DFT results

When MgK2ZnH6 (Fm-3m, #225) is calculated with LDA, the heat of formation is -0.4 eV per atom. We ran LDA on B2 RuAl (Pm-3m) (-3.6% uniaxial strain along [001], other dimensions held) and found that its density of states within about 0.2 eV of the Fermi energy is 0.727 states/eV per atom and its average band velocity magnitude at EF is 5.985 10⁵ m/s. We ran HSE on TaZr3Ga2 (Fmm2, #42) (remark: doubtful: the average over energy may be far from the value at the Fermi level itself, and can even change the other way) and found that its density of states within about 0.2 eV of the Fermi energy is 0.590 states/eV per atom. When Ir2Ru (Immm) is calculated with GGA-PBEsol, the volume is 14 Å³ per atom. We ran GGA-PBEsol on Pt2AuZn (Pmm2, #25) (remark: without LO-TO splitting) and found that its maximum zone-center phonon frequency (no LO-TO splitting) is 185 cm-1. We ran LDA on BeAg2SnS4 (I-42m, #121) and found that its Hill shear modulus is 23.64 GPa, its Hill-averaged Young's modulus is 64.39 GPa, its elastic stiffness coefficient c11 is 90.78 GPa, its elastic stiffness coefficient c12 is 66.78 GPa and its elastic stiffness coefficient c13 is 68.93 GPa. When Pt7Cu (Fm-3m, #225) is calculated with SG4, the density of states within about 0.2 eV of the Fermi energy is 1.170 states/eV per atom. As measured, Cu2ZnGeSe4 (I-42m) has a volume of 21.73 Å³/atom (diffraction). We ran B3PW91 on stannite-type Cu2ZnGeSe4 and found that its volume is 22 Å³ per atom.